First-principles data

At the GFN1-xTB (tight binding) level, Pb6CdSTe6 [R3m, #160] shows a mean atomic volume of 28.9 Å³/atom.
At the DFT-r2SCAN level, Ba2CuF6 [I4/mmm, #139] shows a mean atomic volume of 14.9 Å³/atom. In experiments on Ba2CuF6 (Cmce), the volume is 15.09 Å³/atom (diffraction).